Compound & Symmetry & System & Method & Result & measured \\
\hline
rock-salt YSe & Fm-3m & biaxial ε∥ = +1%, (001) plane & PBEsol & density of states within about 0.2 eV of the Fermi level 0.498 states/eV per atom; mean Fermi velocity 8.329 10⁵ m/s; Drude plasma energy (mean over directions) 6.423 eV; Drude plasma energy (in the basal plane) 6.390 eV; Drude plasma energy (along c) 6.489 eV; resistivity times mean free path, ρλ (mean over directions) 10.58 10⁻¹⁶ Ω m² & - \\
omega-Ti & - & - & r2SCAN & volume 17 Å³ per atom & Ti (P63/mmc): volume = 17.66 Å³/atom (diffraction) \\
antifluorite Mg2Si & - & uniaxial [110] strain of -1.5% & PBEsol & shear modulus (Hill average) 45.07 GPa; Young's modulus (Hill average) 107.6 GPa; energy relative to the unstrained cell 1.814 meV/atom; uniaxial stress, positive in tension -1.684 GPa; Poisson's ratio (Hill average) 0.194; longitudinal speed of sound in a polycrystal 7.632 km/s & unstrained Mg2Si (Fm-3m): shear modulus = 47.6 GPa (Voigt average from measured stiffnesses), Young's modulus = 110 GPa (resonant ultrasound), Poisson's ratio = 0.18 \\
CrB-type NbB & Cmcm & - & PBEsol & lattice constant a 3.278 Å; lattice constant b 8.689 Å; lattice constant c 3.152 Å; density 7.674 g/cm³; mean distance to the nearest neighbour 2.136 Å & a = 3.297, b = 8.722, c = 3.165 Å (on the paper's own axes), density = 7.5 g/cm³ \\
B2 IrAl & Pm-3m & - & PBEsol & density 13.63 g/cm³; mean distance to the nearest neighbour 2.589 Å; lattice constant a 2.989 Å; mean distance from the Ir site to its 8 nearest neighbours 2.589 Å & density = 13.709 g/cm³ (X-ray), a = 2.987 Å (B2, Ir-rich, nominal 49 at.% Al, powder metallurgy alloy, XRD) \\
hexagonal TaB2 & - & under 3 GPa pressure & PBE & volume 9 Å³ per atom & TaB2 (P6/mmm) at ambient pressure: volume = 8.90 Å³/atom (diffraction) \\
wurtzite ZnO & P63mc & -1% uniaxial strain along [0001] & GW (G₀W₀@PBE) & calculated smallest direct gap 1.870 eV & unstrained ZnO (wurtzite, P63mc): band gap = 3.37 eV \\
AlB2-type YB2 & P6/mmm & -3.6% biaxial strain in the (0001) plane & LDA (VWN) & density of states within about 0.2 eV of the Fermi level 0.395 states/eV per atom; mean Fermi velocity 5.612 10⁵ m/s & - \\